Formula, Space group, System, experiment, Method, Remark, Result
Nb2Mo3, C2/m, "(100) surface, 13.1 Å film", -, PBE, -, mean distance to the closest neighbouring atom 2.652 Å; slab thickness between the outermost nuclei 11.38 Å; smallest interatomic separation 2.543 Å
VSnSe4, P2/m, "freestanding sheet, 1 layer", -, LDA, -, magnetic moment 0.13 μB per atom
HgZn5S5Te, P3m1, "Ga substituting for Zn (site 5 of 5), 1 in 15", -, PBE, -, calculated energy gap between occupied and unoccupied states 0.000 eV
monteponite (CdO), -, -, "bulk modulus = 147 GPa (powder, high-pressure X-ray diffraction)", PBE, -, bulk modulus 127 GPa
GaAlPN, Pmm2, "neutral antisite Ga on the Al sublattice, 32-atom cell, from the pure elements", -, PET-MAD-S 1.6 (machine-learned potential), -, formation energy 1.08 eV
CdCl2, R-3m, "sheet, 3 layers", -, PBE+D3(BJ), -, cleavage energy 0.20 J m-2
HfMoN2, P-6m2, -, -, PET-OMat-S (machine-learned potential), without LO-TO splitting, highest Γ-point phonon frequency 597 cm⁻¹
Sc2InAl3N6, P31m, "(10-10) surface, 9.8 Å film", -, PBEsol, -, ionisation energy 4.37 eV
PtPdGe2(010) surface, P2_1/m, 7.3 Å film, -, PBEsol, -, vacuum work function 4.72 eV
InGaPAs, Pmm2, "neutral antisite P on the As sublattice, 32-atom cell, from the pure elements", -, r2SCAN, -, formation energy -0.05 eV
ordered Ga1.5Al0.5O3, R3, -, -, PBEsol, -, a-axis lattice constant 4.948 Å; cell length c 13.34 Å; density ρ 5.849 g/cm^3; mean distance to the closest neighbouring atom 1.908 Å; avg. distance from Ga to its 6 NNs 2.005 Å
Ag3HgLi12, Pm-3m, -, -, SevenNet-l3i5 (machine-learned potential), -, bulk modulus 20 GPa
EuAg2Au3, P6/mmm, -, -, PBEsol, doubtful, DOS near E_F (about ±0.4 eV) 0.990 states/eV per atom; spin polarization around the Fermi energy 59.66 %
MgCd2Zn3O6, Pm, -, -, PBE, doubtful: the gap is so narrow that the bands may be inverted, m_e* 0.15 m0
Ga2NAs, R3m, "Te dopant on an As site, 25% Te", -, PBE, -, DOS near E_F (about ±0.4 eV) 0.155 states/eV per atom
ordered Rb0.5Na0.5O, Pmmn, -, -, PBEsol, -, enthalpy of formation -1.04 eV atom⁻¹